First-principles data

We ran SevenNet-l3i5 (machine-learned potential) on Hf3ZrN4 [R-3m, no. 166] and found that its volume is 12 Å³/atom.
As measured, Si2N2O (Cmc21) at ambient pressure has a refractive index of 1.74 (at 589 nm, least principal value). When Si2N2O [Cmc21] (at 10 GPa) is calculated with PBE, the lowest optical phonon at the zone centre (negative if imaginary) is 212.4 cm⁻¹, the mean electronic relative permittivity is 3.447 and the long-wavelength refractive index (mean over directions) is 1.857.
When a sheet of Sn3Se5S (+1% biaxial strain in its plane) is calculated with PBE, the electron effective mass is 0.35 m_e.
We ran PET-OMAD-S (machine-learned potential) on AlB3P4 [C2/m] (remark: doubtful: it includes the strain energy of another functional's geometry) and found that its formation energy is 0.0 eV/atom.
When a two-dimensional (2D) nanosheet of PtZrSSe3 (biaxial in-plane strain ε = +0.75%) is calculated with PBEsol (remark: doubtful), the electron affinity is 4.8 eV.
Measurements on unstrained SiO2 (P42/mnm) find a volume of 7.77 Å³/atom (diffraction). When rutile-type silicon dioxide (uniaxial strain ε = +1.2% along [110]) is calculated with r2SCAN, the volume is 8 Å³/atom.
We ran r²SCAN+SOC on TaInB4 [Pmmm, no. 47] (remark: doubtful: it includes the strain energy of another functional's geometry) and found that its formation energy is 0.1 eV/atom.
When Ge4SSe2Te [Pm, no. 6] (-1% equibiaxial strain in (001)) is calculated with rev-vdW-DF2, the lattice constant a is 4.431 Å, the lattice constant b is 3.875 Å, the lattice constant c is 11.13 Å, the density is 5.282 g/cm³, the mean distance to the nearest neighbour is 2.554 Å and the shortest distance from S to its first shell of neighbours is 2.424 Å.
We ran LDA on InGaAl2Se6 [Cm, no. 8] (+1.2% equibiaxial strain in (001)) (remark: doubtful) and found that its hole mass (harmonic mean over directions) is 0.685 m_e.
We ran r2SCAN on Ti3TaSi2Ge2 [Pmmm, no. 47] and found that its volume is 16 Å³/atom.
In experiments on GeTe (Fm-3m), the volume is 27.27 Å³/atom (diffraction). We ran rev-vdW-DF2 on α-GeTe [R3m] and found that its volume is 28 Å³/atom.
We ran PBE+D3(BJ) on a two-dimensional (2D) nanosheet of Sb2Te3 (antimony tritelluride) and found that its ionization potential is 5.0 eV.
In the lab, unstrained Na2In2GeS6 (Cc) shows a volume of 25.07 Å³/atom (293 K, diffraction). When Na2In2GeS6 [Cc, no. 9] (uniaxial strain ε = +2.25% along [100]) is calculated with PBE, the volume is 27 Å³/atom.
When Zn3SSeTe [P3m1, no. 156] (+1.5% equibiaxial strain in (11-20)) is calculated with PBE, the energy relative to the unstrained cell is 3.038 meV/atom and the mean in-plane stress, positive in tension is 1.533 GPa.
When La2AlLuO6 [Pm, no. 6] is calculated with r²SCANh, the calculated smallest direct gap is 4.766 eV.
We ran PBE on hexagonal dicobalt germanide and found that its density of states within about 0.2 eV of the Fermi level is 1.024 states/eV per atom.
We ran MS2 on Si5CGe4 [R3m, no. 160] (uniaxial strain ε = -1% along [0001]) and found that its density of states within about 0.2 eV of the Fermi level is 0.039 states/eV per atom.
When MgGeN2 (magnesium germanium nitride) [R3m, no. 160] is calculated with PBE, the shear modulus (Hill average) is 68.99 GPa, the Young's modulus (Hill average) is 175.7 GPa, the elastic constant C11 is 244.3 GPa, the elastic constant C12 is 86.22 GPa, the elastic constant C13 is 52.75 GPa and the elastic constant C33 is 288.6 GPa.
We ran r2SCAN on Ta4Cr2N3 [C2/m, no. 12] and found that its magnetic moment is 0.4 μB/atom.
When BaSrBi6 [P4/mmm, no. 123] (uniaxial strain ε = -3% along [100]) is calculated with PBE, the calculated band gap is 0.0 eV.
We ran PBEsol on ScAl3O6 [R3, no. 146] and found that its density is 3.986 g/cm³, its mean distance to the nearest neighbour is 1.888 Å, its lattice constant a is 4.921 Å, its lattice constant c is 13.22 Å and its mean distance from the Al site to its 6 nearest neighbours is 1.930 Å.
We ran PBEsol on YSc2InN4 [Cm] (+1.5% uniaxial strain along [100], other dimensions held) (remark: doubtful) and found that its electron effective mass is 0.41 m_e.
We ran PBE on Ba2TiSnO6 [Fm-3m] (+1.5% biaxial strain in the (110) plane) and found that its calculated smallest direct gap is 2.504 eV.
In the lab, Mo2Se3Te (alloy, P63/mmc) shows an optical gap of 1.42 eV (1 layer, photoluminescence peak). We ran HSE06@PBE on Mo2Se3Te [Pmm2, no. 25] and found that its calculated band gap is 1.1 eV.